[r2SCAN] Pd2Ca3O6 (C2/c): bulk modulus = 115 GPa
[r2SCAN] calcia (CaO): volume = 13.8 Å³/atom; vs lab value: volume = 13.92 Å³/atom (300 K, diffraction)